## V₂Ti₃CN₄ (space group R3m)
DFT (PBEsol) results
atomic volume: 9 Å³ per atom

## Cs2HfTiBr6 (space group P-3m1)
DFT (PBEsol) results
atomic volume: 31 Å³ per atom

## TaW2N3 (space group R32), +2% biaxial strain in the (0001) plane
DFT-LDA results
average DOS within approximately ±0.2 eV of the Fermi level: 0.480 states/eV per atom

## MoHfPbO₆ (space group F4̄3m)
PBE0@PBE results
calculated Eg^dir: 3.738 eV

## Nb₂O₅ (space group Pmmn)
SevenNet-0 (machine-learned potential) results
ΔE relative to Cmmm: -20.20 meV/atom

## rutile TiO₂ (space group P4₂/mnm), uniaxial [001] strain of -0.8%
DFT (r2SCAN) results
remark: without LO-TO splitting
maximum zone-center phonon frequency (no LO-TO splitting): 813 cm⁻¹
measured: unstrained TiO2 (rutile, P42/mnm): highest zone-centre phonon 826 cm⁻¹ (B2g, highest Raman-active mode)

## Ni₃Ru₃WTi (space group Pmm2)
DFT (PBE) results
lattice parameter a: 3.695 Å
b: 3.758 Å
c-axis length: 7.577 Å
density: 11.22 g cm⁻³
mean nearest-neighbor separation: 2.618 Å
shortest Ti–X distance (X in the first shell): 2.635 Å

## ZnCdTe₂ (space group P3m1)
PBEsol+D3 results
average electron effective mass: 0.08 m_0

## AlGa₂In₃P₆ (space group C222), at the lattice parameters of In₃Ga₂AlAs₆
HSE06+D3(BJ)-ATM results
calculated Eg^dir: 1.340 eV

## Ge3Sn (space group P-4m2), +1% biaxial strain in the (100) plane
GFN1-xTB (tight binding) results
atomic volume: 26 Å³ per atom

## spinel Co₂NiS₄
DFT (PBE) results
average DOS within approximately ±0.4 eV of the Fermi level: 0.535 states/eV per atom

## PbCaSe₂ (space group R3̄m)
DFT-LDA results
second-order elastic constant C13: 44.62 GPa
second-order elastic constant C33: 90.96 GPa
second-order elastic constant C44: 49.20 GPa
ν (Hill average): 0.262
aggregate compressional wave velocity VP: 4.014 km/s
aggregate shear-wave velocity VS: 2.281 km/s

## Zn₃Cd₃S₅Se (space group P3m1)
PET-OMat-S (machine-learned potential) results
bulk modulus B0: 57 GPa

## GeSi₂O₆ (space group C222)
B3LYP results
calculated Eg^dir: 6.592 eV

## SiMo (space group Pm3̄m)
PET-OMat-S (machine-learned potential) results
ΔEf: -0.1 eV/atom

## HgSO₄ (space group F4̄3m)
WC results
calculated Eg^dir: 1.984 eV

## MgSrOS (space group R3m), 8 GPa
LAK results
calculated Eg^dir: 3.431 eV

## Ag₂LiH₆ (space group P321)
DFT (PBE) results
average DOS within approximately ±0.2 eV of the Fermi level: 0.123 states/eV per atom

## NiTiSi₂ (space group P4/mmm), +3% (001) biaxial strain
DFT (PBEsol) results
atomic volume: 13 Å³ per atom

## In₉Ni₄Dy₁₁ (space group Cmmm)
DFT (PBE) results
lattice parameter a: 14.45 Å
b: 21.69 Å
c-axis length: 3.635 Å

## PtGeO₂ (space group P4mm)
DFT-LDA results
remark: doubtful
directional harmonic mean hole mass ⟨1/mh*⟩⁻¹: 1.189 m_0

## CsCl-type CsAu (space group Pm-3m), at 2 GPa
GLLB-SC results
directional harmonic mean hole mass ⟨1/mh*⟩⁻¹: 0.238 m_0

## Pb2SiGe3 (space group P3m1)
PET-MAD-S 1.6 (machine-learned potential) results
lowest Γ-point phonon frequency excluding acoustic modes (imaginary reported as negative): 28.94 cm⁻¹

## Ru11Ni (space group P-6m2)
DFT (PBEsol) results
average DOS within approximately ±0.4 eV of the Fermi level: 0.871 states/eV per atom

## Ni₂Ru₃Ge₂Si₃ (space group Cmmm)
PBE+D3(BJ) results
calculated bandgap energy: 0.0 eV

## HfN (space group P63/mmc)
revTPSS results
remark: doubtful: it includes the strain energy of another functional's geometry
ΔEf: -1.8 eV/atom
measured: HfN (B1, Fm-3m): formation enthalpy -88.2 kcal/mol (298 K)

## NbWSe4, sheet, on the lattice of NbWS4
DFT (PBE) results
work function Φ: 5.3 eV

## AlInSb₂ (space group P3m1)
DFT (r2SCAN) results
calculated bandgap energy: 0.7 eV

## In₂YN₃ (space group C2/c), -3% (001) biaxial strain
DFT (PBEsol) results
average electron effective mass: 0.15 m_0

## PtVTe₄ (space group P2/m), 4 GPa
DFT (PBEsol) results
magnetic moment per atom: 0.3 μ_B/atom

## FeCdMg₂O₄ (space group P4/mmm), 2.5 GPa
DFT (PBEsol) results
lattice parameter a: 3.970 Å
c-axis length: 5.768 Å
density: 5.130 g cm⁻³
mean nearest-neighbor separation: 2.102 Å
shortest Mg–X distance (X in the first shell): 2.452 Å
first-shell Mg bond distance (max.): 2.455 Å

## CsCl-type CsI (space group Pm3̄m)
PET-OMAD-S (machine-learned potential) results
atomic volume: 46 Å³ per atom
measured: volume 47.62 Å³/atom (diffraction)